Calculated properties

At the GGA-PBEsol level, ordered Sc0.5Al0.5YN2 in R-3m, rhombohedral shows a formation enthalpy of -1.66 eV/atom.
At the r²SCAN+D3(BJ)-ATM level, Sr2HfPtO6 in C2/m, monoclinic (biaxially strained by +1.5% in the (001) plane) shows a one-third of the trace of the high-frequency dielectric tensor of 5.131 and a static refractive index n(0) averaged over directions of 2.265.
According to r²SCAN, ordered Na1.5Li0.5Se in P-4m2, tetragonal (remark: doubtful) has a directional harmonic mean hole mass ⟨1/mh*⟩⁻¹ of 0.855 mₑ.
At the GGA-PBEsol level, SrBrCl in F-43m, cubic shows a cell volume per atom of 30.0 Å³/atom.
At the HSE level, TiPt2Ag in I4/mmm, tetragonal shows a c13 of 176.2 GPa, a c33 of 311.4 GPa, a c44 of 113.0 GPa, a VRH Poisson's ratio of 0.321, an aggregate compressional wave velocity VP of 4.712 km s⁻¹ and a shear sound speed (polycrystalline) of 2.422 km s⁻¹.
At the HSE03 level, ordered Mg0.4Cd0.6S0.6Se0.4 in R3m, rhombohedral (biaxially strained by +3% in the (0001) plane) shows a calculated VBM–CBM gap of 1.78 eV.
According to AM05, PtNiSi in P3m1, trigonal has a cell volume per atom of 13.1 Å³/atom.
At the GGA-PBEsol level, Li2GeSe2Te in Imm2 (+1.5% biaxial strain in the (001) plane) shows a lowest zone-centre optic mode frequency (negative when imaginary) of 51.77 cm-1.
At the GGA-PBEsol level, B7NP6 in I-4m2 (-2.4% uniaxial strain along [001]) (remark: without LO-TO splitting) shows an ω_max(Γ) of 870 cm-1.
According to GGA-PBEsol, rock-salt AlN (biaxially strained by +2.4% in the (001) plane) (remark: without LO-TO splitting) has an ω_max(Γ) of 546 cm-1. In experiments on AlN (F-43m), the highest zone-centre phonon is 646 cm⁻¹ (film, infrared spectroscopic ellipsometry).
At the HSE level, Sr2PdLiN in P4/mmm, tetragonal (remark: doubtful) shows a calculated VBM–CBM gap of 0.24 eV.
According to GGA-PBEsol, FePtPdNi5 in P4/mmm has a c13 of 189.2 GPa, a c33 of 281.4 GPa, a c44 of 133.5 GPa, a maximum spin magnetic moment on a single atom of 2.875 Bohr magnetons, a VRH Poisson's ratio of 0.312 and an aggregate compressional wave velocity VP of 5.570 km s⁻¹.